Computed values

Q: What does DFT-PBEsol give for Mg2SnSiO6 in Cc?
A: The average electron effective mass is 0.39 m0.

Task: estimate the DFT-PBEsol result for ilmenite-type MgSnO3 in R-3 (at 2.5 GPa).
Answer: orientationally averaged effective hole mass (harmonic average) 1.855 m0

Q: What does HSE06@PBE give for a sheet of SrBiSe2F?
A: The calculated E_gap is 1.0 eV.

Q: What does HSEsol give for a sheet of ordered W0.5Mo0.5S2 (both in-plane lattice constants changed by +0.75%)?
A: The E_vac − E_VBM is 6.3 eV.

Q: What does rSCAN give for L10 FeNi in P4/mmm (+2% biaxial strain in the (001) plane)?
A: The cell volume per atom is 11 Å^3/atom.
Experiment gives unstrained FeNi (P4/mmm) a volume of 11.49 Å³/atom (diffraction).

Task: estimate the SevenNet-0 (machine-learned potential) result for WSiC2 in P3m1.
Answer: K_0 230 GPa

Task: estimate the SevenNet-l3i5 (machine-learned potential) result for β-Zn2V2O7 in C2/m, no. 12 (+1% biaxial strain parallel to (010)).
Answer: strain-induced change in total energy 0.971 meV/atom and direction-averaged in-plane stress σ_ip (positive for tension) 1.225 GPa

Task: estimate the GW (G₀W₀@PBE) result for cubic TiO2 in Fm-3m, no. 225.
Answer: calculated E_g^dir 2.872 eV
In the lab, TiO2 (anatase, I41/amd) shows a smallest direct gap of 3.5 eV.